Calculated properties

DFT (PBEsol) gives CSi2TbW2 (space group P4/mmm) (remark: 4f moments left out) a total magnetic moment per atom of 0.00 μB per atom. VASP (PBE, half hole) gives the HO–Si–NH–Si(O)–OCH3 dimer configuration (strain = +0.5%) a left-atom Si 2p BE shift of 1.45 eV and a Si 2p core-level shift of the right atom of 1.87 eV. DFT (r2SCAN) gives a (010) slab of barium rhodium boride (Ba2Rh5B4) (space group Fmmm) a surface formation energy of 0.92 J/m². DFT (r2SCAN) gives nickel platinum silicide (NiPtSi) (space group Pnma) a cell volume per atom of 12.6 Å3/atom. DFT (r2SCAN) gives calcium vanadium oxide (Ca7V4O17) (space group R-3m) a mass density of 3.18 g/cc, a signed distance to the hull of all other phases (positive above) of 79 meV/atom and a crystal binding energy relative to isolated atoms of 5.93 eV per atom. DD-r²SCANH with spin-orbit coupling predicts that double perovskite Ca2MgO6W has an excess of the smallest direct bandgap over the fundamental bandgap at the DD-r2SCANH level of 0.04 eV. DFT (r2SCAN) predicts that lanthanum nickel silicide (La2Ni2Si) (space group I4/mmm) has a mass density of 6.59 g/cc, a crystal binding energy relative to isolated atoms of 4.58 eV per atom and an electronic DOS g(EF) of 0.74 per eV per atom. PET-MAD, on a structure that it relaxed and DFT didn't predicts that a (001) slab of palladium lead phosphide (Pd5PbP) (space group P4/mmm) has an E_ads(H) (MLIP relaxation and energy) of -0.37 eV, an E_ads(S) (MLIP relaxation and energy) of -0.92 eV and an adsorption energy of H relative to that of S from a machine-learned potential (structures relaxed with the same potential) of 0.55 eV. HSE06 defect energies with mass action predicts that 960 °C-grown WS2 + 5% MoS2 alloy (anion share 0.85, Nb dopant at 10^20.46 atoms/cm³) has a log10 of the hole concentration in cm⁻³ of 20.46 and a supersaturation expressed as a chemical potential difference of -0.0782 eV. vdW-DF-cx predicts that Cl7GeTl (space group P-3) has a total magnetic moment per atom of 0.00 μB per atom. r²SCAN+rVV10 predicts that P2Pd3S8 (space group P-3m1) has a cell volume per atom of 22.9 Å3/atom. Measurements on P2Pd3S8 (P-3m1) find a volume of 22.54 Å³/atom (diffraction). r²SCAN+rVV10 gives NaSr4N2I3 (space group R-3m) a mass density of 4.74 g/cc, a signed distance to the hull of all other phases (positive above) of 22 meV/atom and a crystal binding energy relative to isolated atoms of 3.64 eV per atom. PBEsol Born-Oppenheimer dynamics predicts that ballistically displaced Tl in GaSb subjected to +1% strain has a minimum recoil energy for displacement of 6.13 eV. DFT (r2SCAN) gives Cu2O4SiZn (space group C2/c) a mass density of 5.79 g/cc, a signed distance to the hull of all other phases (positive above) of 101 meV/atom and a crystal binding energy relative to isolated atoms of 4.81 eV per atom. DFT (r2SCAN) gives the (0001) surface of KNb2S4 (space group P-6m2) a surface formation energy of 0.34 J/m². DFT (r2SCAN) gives fluorite-type ErH2 (remark: 4f moments left out) a total magnetic moment per atom of 0.00 μB per atom. RPBE predicts that a (101) slab of strontium magnesium silicide (SrMgSi) (space group Pnma) has a dissociative adsorption barrier of gas-phase NH3 (RPBE) of 0.22 eV, a dissociation barrier of adsorbed NH3 (RPBE) of 0.81 eV, a RPBE energy of the NH3 dissociation transition state relative to the gas-phase molecule and clean surface of 0.22 eV, an adsorption energy of intact NH3 (RPBE) of -0.59 eV and a RPBE dissociative adsorption energy of NH3 (adjacent fragments) of -1.13 eV. DFT (r2SCAN) predicts that sodium silver scandium oxide (NaAgSc2O4) (space group P-3m1) has a mass density of 4.66 g/cc, a signed distance to the hull of all other phases (positive above) of 1 meV/atom and a crystal binding energy relative to isolated atoms of 5.73 eV per atom. VASP (PBE+U) gives Ag(100)|NiO|NiO|MgO at +1.3% strain an electron work function of 2.94 eV, an ordering energy E_ord of 46.2 meV and a work of separation (WoS) of 0.468 J/m². r²SCAN+rVV10 gives thallium silver telluride (TlAgTe) (space group Pnma) a mass density of 8.79 g/cc, a signed distance to the hull of all other phases (positive above) of -15 meV/atom and a crystal binding energy relative to isolated atoms of 2.92 eV per atom. a hybrid's calculation of manganese's light (HSE06 ΔSCF on r²SCAN+U's structure, scaled to measurement) gives melilite-type Ba2Ge2OS6Zn an emission energy Eem of Mn²⁺ of 1.96 eV. DFT (r2SCAN) predicts that nickel zinc germanide (Ni5Zn3Ge2) (space group R-3m) has a mass density of 8.96 g/cc, a signed distance to the hull of all other phases (positive above) of 28 meV/atom, a crystal binding energy relative to isolated atoms of 3.77 eV per atom and an electronic DOS g(EF) of 0.48 per eV per atom. DFT (r2SCAN) gives strontium nickel carbide (SrNiC2) (space group Amm2) a total magnetic moment per atom of 0.00 μB per atom. r²SCAN+rVV10 predicts that cubic K2O3Sn2 has a total magnetic moment per atom of 0.00 μB per atom. DD-r²SCANH with spin-orbit coupling predicts that thallium zirconium bromide (Tl2ZrBr6) (space group P4/mnc) has a theoretical electronic band gap of 4.29 eV. Our DFT code (PBEsol) gives Si: the Si(001) surface with 1 Cl and 2 H added, structure 3ee39a a ΔE vs. initial structure of -1.12 eV. r²SCAN+rVV10 gives strontium bismuth nitride (Sr3BiN) (space group Pm-3m) a theoretical electronic band gap of 0.54 eV. When Sr3BiN (Pm-3m) is measured, the band gap is 0.89 eV (powder, diffuse reflectance). BEEF-vdW against the same mixture predicts that B6Cs2O12Th (space group R-3) (compare: mixture) (remark: relaxed again to a c axis 9% longer than its try's) has a BEEF-vdW energy relative to the mixture of competing phases of -10 meV/atom. VASP (PBEsol with hybrid band edges) gives GaP:Zn (N_Zn = 10^17.24 cm⁻³, T_growth = 650 °C, anion share = 0.5) (remark: in holes, at the solubility limit) a common logarithm of the doping limit per cubic centimetre of 18.53. r²SCAN+rVV10 gives beryllium indium sulfide (BeIn2S4) (space group P2_1/m) a formation energy per atom of -0.86 eV per atom. DFT (PBE) gives the CoSi2–Si junction (A orientation, doping density 3 × 10²⁰ cm⁻³, B fraction 2/3 in plane 2) a work of separation (WoS) of 2.75 J/m². Our DFT code (PBEsol) predicts that MoS2: monolayer MoS2 with 1 Ni and 3 O added, structure 1c6d2d has a ΔE vs. initial structure of -3.67 eV.